PET-OMAD-S (machine-learned potential) predicts that Au₄Ag₂Cd₃ (C2/m) has a volume of 18.0 Å³/atom.

PET-OMat-S (machine-learned potential) predicts that Mo₂Ag₃Co₃ (Amm2) has a volume of 14.8 Å³/atom.

rev-vdW-DF2 predicts that Sc₂Si₄O₁₁ (P-1) (at 6 GPa) has a volume of 13.0 Å³/atom.

HSE06 hybrid DFT predicts that HfZr5GaSb2 (Amm2) has a volume of 21.7 Å³/atom.

DFT-LDA gives MgHgZnSe3 (Imm2) a volume of 25.4 Å³/atom.

HSE06 hybrid DFT gives Hf₄NiGa (P4/mcc) a volume of 19.0 Å³/atom.

PBEsol+D3(BJ) predicts that KAlSe₂ (I4/mcm) has a volume of 23.6 Å³/atom.

DFT (PBEsol) predicts that Sr₂Ca₂AsBiO (I4mm) has a volume of 26.1 Å³/atom.

r2SCAN+rVV10 predicts that Ti₆CoGa₂ (P-62m) has a volume of 15.7 Å³/atom.

HSE06+D3 gives C₄H₈N₂O₃ (P2₁) (at 3 GPa) a volume of 7.2 Å³/atom. Experimentally, C4H8N2O3 (P21) at ambient pressure has a volume of 8.03 Å³/atom (90 K, diffraction).

SevenNet-l3i5 (machine-learned potential) predicts that Ta₃TiRh₄Cu₁₆ (P-43m) (at 4 GPa) has a volume of 12.6 Å³/atom.

DFT (PBEsol) predicts that Cr₂TaMoC₄ (Pmm2) (Pmm2 order with 44% unlike pairs) has a volume of 9.5 Å³/atom.

r2SCAN meta-GGA predicts that Nb₂Mo₂Cr₆CoNi (P2/m) has a volume of 13.0 Å³/atom.

DFT (PBEsol) gives CsHg₄Bi₃ (P4/mmm) a volume of 32.5 Å³/atom.

SOGGA gives lithium thiogallate (P-4m2) a volume of 19.3 Å³/atom. Measurements on LiGaS2 (Pna21) find a volume of 19.90 Å³/atom (diffraction).

PET-OMAD-S (machine-learned potential) predicts that PdPtLiZn (I4/mmm) has a volume of 13.1 Å³/atom.

DFT (PBEsol) predicts that CdTl4P4Se (R3m) (+3.6% uniaxial strain along [1-100]) has a volume of 27.8 Å³/atom.

DFT (PBEsol) gives SrAg₂S₂ (I4₁/amd) a volume of 23.0 Å³/atom.

rVV10 predicts that C₆H₁₂Se₂ (P-1) has a volume of 10.3 Å³/atom.

PET-OMat-S (machine-learned potential) gives Ti₂Sb (Pnma) a volume of 19.0 Å³/atom.

rVV10 gives C6H10Br2N2Pt (P21/c) a volume of 11.7 Å³/atom. In experiments on C6H10Br2N2Pt (P21/c), the volume is 12.18 Å³/atom (190 K, diffraction).

r2SCAN meta-GGA predicts that LaCuO₃ (R-3c) has a volume of 11.5 Å³/atom. In the lab, LaCuO3 (R-3c) shows a volume of 11.54 Å³/atom (diffraction).

DFT (PBEsol) predicts that Ti5C4N (Immm) (+2.25% biaxial strain in the (010) plane) has a volume of 10.1 Å³/atom.

r2SCAN meta-GGA predicts that ordered Zn₀.₈Hg₀.₂S₀.₄Te₀.₆ (Cm) has a volume of 25.9 Å³/atom.